{"formula": "SnGeSiO6", "sg": "P2", "xc": "rigid-ion Morse (force field)", "remark": "without LO-TO splitting", "highest optical phonon frequency at Γ [cm^-1]": 1050}
{"formula": "Cu1 Gd2 O4", "sg": "I4/mmm", "case": "-1.5% [110] uniaxial strain", "xc": "DFT (PBEsol)", "net spin moment [Bohr magnetons per atom]": 2.00}
{"formula": "Hf1 O8 Si1 Sn2", "sg": "P3m1", "xc": "DFT (PBEsol)", "calculated bandgap [eV]": 2.86}
{"formula": "MgCdSSe", "sg": "Pmm2", "xc": "DFT (PBEsol)", "lattice constant a [Å]": 4.163, "b lattice parameter [Å]": 4.170, "lattice constant c [Å]": 5.825, "density [g/cm^3]": 4.068, "⟨d_NN⟩ [Å]": 2.505, "shortest Se–neighbor distance in the first coordination shell [Å]": 2.558}
{"formula": "GaScB2N4", "sg": "P3m1", "case": "on the lattice of GaAlB2N4", "xc": "DFT (PBE)", "calculated bandgap [eV]": 0.00}
{"formula": "Ca1 Ga1 H1 Si1", "sg": "P3m1", "xc": "DFT (PBE)", "remark": "doubtful: the gap is so narrow that the bands may be inverted", "hole conductivity effective mass (directional harmonic mean) [m₀]": 0.278}
{"formula": "Pb2 S1 Se1", "sg": "P-1", "xc": "DFT-LDA", "remark": "doubtful: it includes the strain energy of another functional's geometry", "formation energy [eV/atom]": -0.55}
{"formula": "Li4 Nb1 O4", "sg": "I4/m", "xc": "PET-MAD-S 1.6 (machine-learned potential)", "volume [Å^3/atom]": 10.6}
{"formula": "Fe1 S1", "sg": "P4/nmm", "xc": "DFT (PBEsol)", "remark": "not the ground state; doubtful: it relaxed to a cell whose proportions differ from the given one's by over 8%", "volume [Å^3/atom]": 13.3, "experiment": "volume = 16.98 Å³/atom (diffraction)"}
{"formula": "Te", "sg": "C2/m", "xc": "DFT-LDA", "remark": "doubtful: it relaxed to a cell whose proportions differ from the given one's by over 8%", "volume [Å^3/atom]": 31.4, "experiment": "Te (P3221): volume = 33.77 Å³/atom (diffraction)"}
{"formula": "C1 V1", "sg": "Fm-3m", "case": "same cell size and shape as TaC", "xc": "DFT (PBE)", "elastic tensor component C44 [GPa]": 135.4, "maximum site-projected spin moment [μB]": 0.000, "ν (Hill average)": 0.137, "polycrystalline P-wave velocity [km s⁻¹]": 7.166, "transverse elastic wave velocity in the polycrystal [km s⁻¹]": 4.648, "Debye characteristic temperature from elastic data [K]": 678.1, "experiment": "unstrained C1 V1 (cubic, Fm-3m): Poisson's ratio = 0.22"}
{"formula": "Ag1 O2", "sg": "Cmcm", "case": "same cell size and shape as CuO2", "xc": "DFT-LDA", "density of states within about 0.2 eV of the Fermi energy [states/eV per atom]": 0.556}
{"formula": "hexagonal Y2O3", "sg": "P-3m1", "xc": "HSE06@PBE", "calculated bandgap [eV]": 5.96, "experiment": "Y2O3 (cubic, Ia-3): band gap = 5.6 eV"}
{"formula": "monoclinic ZrO2", "sg": "P21/c", "xc": "DFT (PBEsol)", "volume [Å^3/atom]": 11.6, "experiment": "volume = 11.72 Å³/atom (diffraction)"}
{"formula": "Co4 Ge6 Zr3", "sg": "I4/mmm", "xc": "DFT (PBE)", "maximum site-projected spin moment [μB]": 0.000}
{"formula": "Si1 Sn2", "sg": "Imma", "xc": "PET-MAD-S 1.6 (machine-learned potential)", "volume [Å^3/atom]": 29.7}
{"formula": "Ni1 Pt1 W2", "sg": "Pmmm", "case": "(001) plane strained biaxially by +1.5%", "xc": "DFT (PBE)", "density of states within about 0.2 eV of the Fermi energy [states/eV per atom]": 0.826, "avg. Fermi velocity v_F [10⁵ m/s]": 3.476, "average in-plane stress (tensile positive) [GPa]": 8.180}
{"formula": "C14 Laves phase TiFe2", "sg": "P6_3/mmc", "case": "(0001) plane strained biaxially by -2.4%", "xc": "DFT (r2SCAN)", "remark": "doubtful", "net spin moment [Bohr magnetons per atom]": 0.97}
{"formula": "half-Heusler YPtSb", "xc": "SevenNet-l3i5 (machine-learned potential)", "formation energy [eV/atom]": -1.23}
{"formula": "C1 Cr4 Mo4 N7", "sg": "P3m1", "case": "(0001) plane strained biaxially by +2%", "xc": "MACE-MPA-0 (machine-learned potential)", "volume [Å^3/atom]": 9.5}
{"formula": "BaAl2HfO6", "sg": "R32", "xc": "PBE+U", "CBM effective mass [m₀]": 0.53}
{"formula": "Ge1 Si14 Sn1", "sg": "P-42m", "xc": "DFT (PBEsol)", "elastic tensor component C33 [GPa]": 144.6, "elastic tensor component C44 [GPa]": 67.70, "ν (Hill average)": 0.234, "estimated Vickers hardness (empirical correlation) [GPa]": 8.531, "polycrystalline P-wave velocity [km s⁻¹]": 7.494, "transverse elastic wave velocity in the polycrystal [km s⁻¹]": 4.416}
{"formula": "OsPt2Ni", "sg": "P4/mmm", "xc": "DFT (PBEsol)", "lowest optical phonon frequency at Γ (imaginary shown as negative) [cm^-1]": 113.9}
{"formula": "ideal beta-cristobalite GeO2", "xc": "DFT-LDA", "lowest optical phonon frequency at Γ (imaginary shown as negative) [cm^-1]": -147.0, "mean electronic dielectric constant ε_∞": 2.356, "experiment": "GeO2 (P42/mnm): electronic permittivity = 4.1 (in the basal plane)"}
{"formula": "Al1 N1", "sg": "F-43m", "case": "+0.8% [111] uniaxial strain", "xc": "DFT (PBEsol)", "volume [Å^3/atom]": 10.5, "experiment": "unstrained Al1 N1 (P63mc): volume = 10.43 Å³/atom (diffraction)"}
{"formula": "cubic perovskite CsCdF3", "case": "+3% equibiaxial strain in (111), other strain components zero", "xc": "DFT (PBE)", "⟨d_NN⟩ [Å]": 2.511, "shortest Cd–neighbor distance in the first coordination shell [Å]": 2.325, "largest Cd–ligand distance in the first coordination shell [Å]": 2.325}
{"formula": "Ca2 Co8 Nb3 Ni6", "sg": "R-3m", "xc": "DFT (PBE)", "volume [Å^3/atom]": 14.2}
{"formula": "As1 B2 N1", "sg": "C2/m", "xc": "DFT-LDA", "density of states within about 0.2 eV of the Fermi energy [states/eV per atom]": 0.148}
{"formula": "C1 Hf1 N2 Zr2", "sg": "Imm2", "case": "under +1.8% shear between [001] and [100]", "xc": "PET-OMat-S (machine-learned potential)", "energy difference ΔE with respect to the unstrained lattice [meV/atom]": 2.268, "shear stress [GPa]": 3.283}
{"formula": "Ag1 Al2 Ni1", "sg": "R3m", "xc": "EAM (force field)", "remark": "doubtful: it relaxed to a cell whose proportions differ from the given one's by over 8%", "elastic tensor component C44 [GPa]": 32.54, "ν (Hill average)": 0.348, "polycrystalline P-wave velocity [km s⁻¹]": 5.127, "transverse elastic wave velocity in the polycrystal [km s⁻¹]": 2.475, "Debye characteristic temperature from elastic data [K]": 332.2}
{"formula": "Mg2 S3 Se1 Zn2", "sg": "P3m1", "xc": "PET-OMat-S (machine-learned potential)", "formation energy [eV/atom]": -1.08}
{"formula": "H2TeO4", "sg": "P212121", "case": "-0.75% biaxial strain in the (001) plane", "xc": "r2SCAN+D3(BJ)", "remark": "doubtful", "hole conductivity effective mass (directional harmonic mean) [m₀]": 5.364}